First-principles data

## rhombohedral ordered Si₀.₂Ge₀.₈ in R3̄m, -2% biaxial strain in the (11-20) plane
DFT-r2SCAN results
strain energy: 11.29 meV atom⁻¹
half-trace of the in-plane stress tensor (compression negative): -3.790 GPa

## trigonal CrNaSe₂ in P3̄m1, at 3 GPa
DFT-PBEsol results
magnetization M: 0.75 μB per atom
measured: CrNaSe2 (R-3m) at ambient pressure: saturation moment per atom 0.75 μB (single crystal, in a saturating field, 2 K, SQUID magnetometry)

## orthorhombic Ag₃Se₄Zr in Amm2
DFT-PBEsol results
calculated VBM–CBM gap: 0.00 eV

## monoclinic GeMgO₃ in P2₁/m, -1.5% uniaxial strain along [010]
r²SCAN+D3(BJ) results
mean atomic volume: 11.7 Å^3/atom
measured: unstrained GeMgO3 (C2/c): volume 10.88 Å³/atom (293 K, diffraction)

## cubic perovskite AlLaO₃
DFT-HSE06 results
calculated direct band gap: 5.051 eV
measured: AlLaO3 (perovskite, R-3c): band gap 5.6 eV

## tetragonal NbSn₂ in I4/mcm
PET-MAD-S 1.6 (machine-learned potential) results
mean atomic volume: 22.5 Å^3/atom
measured: NbSn2 (Fddd): volume 22.19 Å³/atom (diffraction)

## Sr6In2O in Fm-3m
HSE12s results
average DOS within approximately ±0.2 eV of the Fermi level: 1.046 states/eV per atom
elastic stiffness constant C11: 24.08 GPa
elastic stiffness constant C12: 29.24 GPa
elastic stiffness constant C44: 23.65 GPa

## triclinic S in P1̄, at 0.5 GPa
HSE06+D3(BJ) results
calculated VBM–CBM gap: 3.25 eV
measured: S (Fddd) at ambient pressure: band gap 2.65 eV (direct)

## Ag5Se2Cl in C2/m, +2.4% biaxial strain in the (001) plane, other dimensions held
vdW-DF-C09 results
electron band mass: 0.21 m_0

## CuAgAsO3 in Pc
DFT-PBEsol results
As-site bond length averaged over the 6 nearest neighbours: 2.148 Å

## CrRhPtPd in P4mm, +3% biaxial strain in the (100) plane
PBEsol+DMFT results
calculated VBM–CBM gap: 0.00 eV

## orthorhombic CaIn₆Ni₂Pd₂ in Amm2
DFT-PBEsol results
average DOS within approximately ±0.4 eV of the Fermi level: 0.418 states/eV per atom

## triclinic C₇H₆FN₃O₄S₂ in P1, +1.2% biaxial strain in the (001) plane
PET-OMAD-S+D3(BJ) (machine-learned potential) results
strain energy: 0.273 meV atom⁻¹
half-trace of the in-plane stress tensor (compression negative): 0.303 GPa

## tetragonal RuTa, -1% biaxial strain in the (100) plane
TPSS results
average DOS within approximately ±0.2 eV of the Fermi level: 0.996 states/eV per atom
mean Fermi velocity ⟨vF⟩: 4.820 10⁵ m/s
strain energy: 3.869 meV atom⁻¹
half-trace of the in-plane stress tensor (compression negative): -3.687 GPa

## orthorhombic C₂N₂Se in Cmce
HSE06+D3 results
mean atomic volume: 21.3 Å^3/atom
measured: C2N2Se (Pbca): volume 20.38 Å³/atom (diffraction)

## MnS2 in P63mc, spins parallel
DFT (LDA) results
magnetization M: 0.75 μB per atom

## Pd10SeS7 in P1
DFT-PBEsol results
mean atomic volume: 16.5 Å^3/atom

## trigonal ordered In₀.₅Ga₀.₅N in P3m1
DFT-r2SCAN results
G_VRH: 73.34 GPa
Young's modulus E in the Hill approximation: 190.9 GPa
elastic stiffness constant C11: 259.4 GPa
elastic stiffness constant C12: 110.0 GPa
elastic stiffness constant C13: 96.34 GPa

## triclinic Al₁₀As₂GaInN₁₀ in P1
DFT-HSE06 results
remark: doubtful
calculated VBM–CBM gap: 0.27 eV

## tetragonal IrPtSi₂Sr₂ in P4̄m2, +5.4% shear strain between [100] and [001]
DFT-HSE06 results
calculated VBM–CBM gap: 0.00 eV

## CaCu4In2Sn in R-3m
PET-OMat-S (machine-learned potential) results
mean atomic volume: 19.8 Å^3/atom

## USbBi in P4/nmm
DFT-r2SCAN results
remark: doubtful: the cells may be in different spin or electronic states, so their differences needn't come from the stated change
average DOS within approximately ±0.2 eV of the Fermi level: 0.837 states/eV per atom
spin polarization P close to the Fermi level: 62.30 %
maximum site-projected spin moment: 2.217 Bohr magnetons

## trigonal Ag₂GaInO₄ in P3̄m1
HSEsol results
calculated VBM–CBM gap: 1.67 eV

## tetragonal Pd₅Rh₃ in I4̄m2
DFT-PBEsol results
average DOS within approximately ±0.2 eV of the Fermi level: 1.930 states/eV per atom